Simulation summary

FeNi₇ (Cmmm)
functional: EAM (force field)
Hill shear modulus: 78.33 GPa
aggregate Young's modulus Y (VRH): 203.8 GPa

CdMnSeTe (R3m)
functional: PBEsol
remark: not the ground state
volume per atom: 29.0 Å3/atom

Fe₃GaO₆ (R3), (0001)-plane biaxial strain: -0.5%
functional: LDA
net magnetization: 0.50 μ_B/atom

NiCu₂Al₃ (Fmm2)
functional: SevenNet-l3i5 (machine-learned potential)
remark: doubtful: it relaxed to a cell whose proportions differ from the given one's by over 8%
formation energy per atom: -0.21 eV per atom

ScNbO4 (P-4m2), at 6 GPa
functional: GW (G₀W₀@PBE)
computed bandgap: 2.92 eV
experiment: ScNbO4 (monoclinic wolframite-type, P2/c) at ambient pressure: band gap = 4.8 eV (powder, UV-vis diffuse reflectance)

ordered PbS₀.₇₅Se₀.₂₅ (Imm2)
functional: PBE
remark: doubtful
hole effective mass (harmonic mean over directions): 0.195 m_e

HfWTa2Si4 (Pm)
functional: WC
D(E) averaged from about 0.2 eV below to about 0.2 eV above E_F: 0.485 states/eV per atom

TaSi₅C₃Ge₃ (Pm)
functional: PBEsol
D_calc: 5.479 g/cm^3
average nearest-neighbor distance: 2.048 angstrom
unit cell dimension a: 7.143 angstrom
b-axis lattice constant: 3.018 angstrom
cell parameter along the c axis: 8.222 angstrom
β (conventional cell): 100.3 deg

Ti₂RuAl (P4/mmm)
functional: LDA
D(E) averaged from about 0.2 eV below to about 0.2 eV above E_F: 1.039 states/eV per atom
avg. Fermi velocity v_F: 2.137 10⁵ m/s

KTi2CP (P4mm)
functional: PBEsol
formation energy per atom: -0.43 eV per atom

W2MoO9 (Cmmm), -0.8% biaxial strain in the (001) plane
functional: PBEsol
remark: doubtful: the gap is so narrow that the bands may be inverted
hole effective mass (harmonic mean over directions): 1.846 m_e

ScPb₂SbO₆ (P4/mmm), [110] axis strained uniaxially by -3%
functional: PBEsol
computed lowest direct bandgap: 1.994 eV

Pb4TeSe3 (Pm-3m), -3.6% uniaxial strain along [111], other dimensions held
functional: GFN1-xTB (tight binding)
lowest Γ-point phonon frequency excluding acoustic modes (imaginary reported as negative): -45.93 1/cm

SnMoTe₄ (P2/m)
functional: rev-vdW-DF2
D(E) averaged from about 0.2 eV below to about 0.2 eV above E_F: 0.667 states/eV per atom

L12 Cu₃Ag, (001)-plane biaxial strain: -2%
functional: PET-OMat-S (machine-learned potential)
remark: without LO-TO splitting
ω_max(Γ): 227 1/cm

MgZnO2 (Pmn21)
functional: PBE0@PBE
computed lowest direct bandgap: 4.175 eV
experiment: MgZnO2 (alloy, P63mc): band gap = 4.5 eV (film)

ordered PbSnSe₁.₅Te₁.₅ (Cm)
functional: r2SCAN+rVV10
D(E) averaged from about 0.2 eV below to about 0.2 eV above E_F: 0.336 states/eV per atom

RuRh (R3̄m), (112̄0) biaxial strain, ε_∥ = -2.25%, ε_⊥ = 0
functional: PBEsol
avg. Fermi velocity v_F: 6.361 10⁵ m/s

B3 ZrC
functional: PBEsol
bulk elastic modulus: 154 GPa
experiment: ZrC (Fm-3m): bulk modulus = 206 GPa (298 K)

VMoSe₂Te₂ (P3m1), same cell size and shape as TaMoSe₂Te₂
functional: PBE+D3(BJ)
maximum local spin moment: 0.857 μB

ReSSe (P6₃mc)
functional: LDA
D(E) averaged from about 0.2 eV below to about 0.2 eV above E_F: 0.750 states/eV per atom

C40 CrSi₂ (P6₂22), [0001] axis strained uniaxially by +3%
functional: PBE
remark: without LO-TO splitting
ω_max(Γ): 447 1/cm
experiment: unstrained CrSi2 (P6422): highest zone-centre phonon = 456 cm⁻¹ (single crystal, 295 K, circularly polarised Raman)

ordered Zr₀.₅Ti₀.₅Se₂ (I4̄m2), (001)-plane biaxial strain: +1.5%
functional: revPBE
remark: doubtful
D(E) averaged from about 0.2 eV below to about 0.2 eV above E_F: 0.209 states/eV per atom

Cs2HF (R-3m), +2.4% uniaxial strain along [0001], other dimensions held
functional: PBE
average nearest-neighbor distance: 3.131 angstrom
minimum first-shell distance around F: 3.106 angstrom
longest F–neighbour distance in the first coordination sphere: 3.106 angstrom